Simulation summary

We ran r²SCAN+rVV10 on Cd8Hg3RuSe12 (P1) and found that its bulk modulus B is 54 GPa. When Rh2Sb3Sr3 (Cmcm) is calculated with r²SCAN+rVV10, the ΔEf is -0.9 eV atom⁻¹. We ran r²SCAN+rVV10 on AsGa3Te3 (Cm) and found that its average volume per atom is 28 Å³ per atom. When the (0001) face of CuGeLa3S7 (P63) is calculated with r²SCAN (remark: may be polar), the γ_surf is 0.8 J/m2. We ran r²SCAN+rVV10 on Ag12In12Se36WZn11 (Cm) and found that its bulk modulus B is 57 GPa. When Magnéli phase V5O9 (P-1) is calculated with r²SCAN+rVV10, the net magnetization is 0.5 μB per atom. When Lu2O13Te5 (P-1) is calculated with r²SCAN+D4, the bulk modulus B is 48 GPa. When CaV3O5 (Cmcm) is calculated with r²SCAN, the elongation of the equilibrium morphology is 1.22, the flatness of the Wulff polyhedron is 1.05, the surface area fraction of the dominant form on the equilibrium crystal shape is 35 %, the ⟨γ⟩_Wulff is 1.32 J/m2, the formation energy at a particle size of 5 nm is -2.617 eV atom⁻¹ and the particle sphericity from the Wulff construction is 0.896. We ran the study of adsorption in HSE06 (starting from r²SCAN's structures) on the (100) face of AsNiTa2 (P21/m) and found that its DFT-HSE06 adsorption energy of atomic hydrogen is -0.847 eV. We ran r²SCAN on ReSi (P4/nmm) and found that its average volume per atom is 13 Å³ per atom. As measured, ReSi (P213) has a volume of 13.61 Å³/atom (diffraction). When GePt11S24 (R-3) is calculated with rev-vdW-DF2, the ΔEf is -0.4 eV atom⁻¹. When the (110) face of CoV3 (Fm-3m) (slab: large) is calculated with r²SCAN, the F adsorption energy (r2SCAN) is -2.196 eV.